| formula | space group | case | measured | functional | result |
|---|---|---|---|---|---|
| InAlN$_{2}$ | Pmc2$_{1}$, no. 26 | (001) in-plane biaxial strain of +0.8% | Al0.5In0.5N (alloy, wurtzite, P63mc): optical gap = 2.56 eV (film, sputtered on sapphire, degenerate n-type 10^20-10^21 cm-3, Burstein-Moss shifted) | HSE06@PBE | computed band-gap energy 2.29 eV |
| Si$_{4}$C$_{3}$Ge | Pmm2, no. 25 | external pressure of 4 GPa | - | DFT (LDA) | atomic volume 12.7 Å³ per atom |
| Al$_{6}$C$_{3}$N$_{2}$ | R-3m, no. 166 | - | - | PBE+D3(BJ) | computed band-gap energy 0.00 eV |
| HgSO$_{4}$ | Pmn2$_{1}$, no. 31 | - | - | DFT-PBEsol | bulk modulus B$_{0}$ 64 GPa |
| Ba$_{2}$ZrSnO$_{6}$ | P4/mmm, no. 123 | cell parameters taken from Pb$_{2}$ZrSnO$_{6}$ | - | optB88-vdW | orientationally averaged effective hole mass (harmonic average) 1.270 m_e |
| InGaN2 | P3m1 | - | In0.5Ga0.5N (alloy, wurtzite, P63mc): band gap = 1.75 eV (film, 295 K, optical absorption) | GW (G₀W₀@LDA) | computed minimum direct band gap 1.013 eV |
| InGaAlN$_{3}$ | Cm, no. 8 | uniaxial [100] strain of +2% | - | DFT-PBE | average electron effective mass 0.15 m_e |
| CsCl-type TiRu | - | - | volume = 14.42 Å³/atom (diffraction) | PET-OMat-S (machine-learned potential) | atomic volume 14.6 Å³ per atom |